First-principles data

Q: What does HSE03 give for Y2AlN3 (space group P-3m1)?
A: The computed minimum direct band gap is 2.342 eV.

Q: What does DFT-HSE06 give for trigonal Zn3MgSe3Te (space group P3m1)?
A: The computed minimum direct band gap is 1.572 eV.

Task: estimate the DFT-HSE06 result for rhombohedral ordered Ge0.375Si0.625 (space group R3m) (-1.6% uniaxial strain along [0001]).
Answer: computed minimum direct band gap 1.350 eV, E_strained − E_unstrained 3.071 meV per atom and stress along the uniaxial loading direction (positive for tension) -2.924 GPa

Q: What does DFT-HSE06 give for rhombohedral AuRb3C4N4 (space group R3c) (on the lattice of K3AuC4N4)?
A: The computed minimum direct band gap is 5.680 eV.

Task: estimate the DFT-HSE06 result for tetragonal SnCdNa2S4 (space group I-4) (+2.25% shear strain between [110] and [001]).
Answer: computed minimum direct band gap 3.004 eV

Task: estimate the DFT (LDA) result for trigonal BeBaPH (space group P3m1).
Answer: computed minimum direct band gap 2.030 eV

Q: What does HSEsol give for monoclinic ZnMg2C3N6 (space group C2/m)?
A: The computed minimum direct band gap is 4.607 eV.

Task: estimate the DFT-HSE06 result for orthorhombic IrAsS (space group Pca2_1).
Answer: computed minimum direct band gap 3.041 eV

Q: What does r2SCAN+rVV10 give for 2H-MoTe2 (space group P6_3/mmc) (-2% biaxial strain in the (0001) plane)?
A: The computed minimum direct band gap is 1.257 eV.
Measurements on unstrained MoTe2 (P63/mmc) find a smallest direct gap of 1.06 eV (spectroscopic ellipsometry).

Task: estimate the HISS+SOC result for monoclinic Al2Se2ClBr (space group Cm).
Answer: computed minimum direct band gap 4.750 eV

Task: estimate the r2SCAN+rVV10 result for AlGeTe3 (space group P-31m) (on the lattice of AlSiTe3).
Answer: computed minimum direct band gap 1.311 eV

Q: What does GW (G₀W₀@PBE) give for tetragonal AlY2InN4 (space group I-4)?
A: The computed minimum direct band gap is 2.665 eV.